First-principles data

manganese iridium germanide Mn2IrGe (space group I-4m2) by r2SCAN -> atomic volume 14.0 Å3/atom
Rb2CoMnS4 (space group C2) by r2SCAN -> atomic volume 26.6 Å3/atom
Gd-Co-Be compound GdCo2Be3 (space group P6/mmm) by r2SCAN -> atomic volume 12.3 Å3/atom
yttrium tantalum rhenium nitride Y2TaReN6 (space group Pmn21) by r2SCAN -> atomic volume 15.0 Å3/atom
Y2Hf5O13 (space group P-1) by PBE -> atomic volume 12.2 Å3/atom
CsAgCl3 (space group I4/mcm) by r2SCAN -> atomic volume 27.8 Å3/atom; vs expt.: CsAgCl3 (I4/mmm): volume = 28.23 Å³/atom (diffraction)
Mo2SeS3 (space group P21/m) by r²SCAN+rVV10 -> atomic volume 18.8 Å3/atom
silver zinc molybdenum fluoride AgZnMo2F16 (space group I4/m) by r²SCAN+U -> atomic volume 18.3 Å3/atom